Simulation summary

distrontium stannate (Sr₂SnO₄) in Cmce by HSE06 -> computed smallest direct gap 4.813 eV; vs experiment: optical gap = 4.6 eV (roughly, at an unstated temperature, by optical absorption)